According to DFT (PBEsol), tetragonal ordered Rb2Te0.5Se0.5 (space group P4/mmm) has an energy of formation of -1.01 eV/atom. At the MACE-MPA-0 (machine-learned potential) level, hexagonal Rb2Ga2SiGe (space group P-6m2) ((0001) biaxial strain, ε = +3%) shows a volume of 31.3 Å³/atom. According to hybrid DFT (HSE06), rhombohedral Lu2O2HF (space group R3m) has a volume of 12.3 Å³/atom. According to rev-vdW-DF2, NiPt (space group R-3m) (+1.5% biaxial strain in the (10-10) plane) has a density of states within about 0.2 eV of the Fermi level of 1.541 states/eV per atom, a mean Fermi velocity of 3.187 10⁵ m/s, a spin polarisation near the Fermi level of -65.66 % and a largest spin moment on one atom of 0.760 μB. Experimentally, unstrained Ni0.5Pt0.5 (alloy, Fm-3m) has an ordered moment of 0.28 μB (for Ni, magnetic diffuse neutron scattering).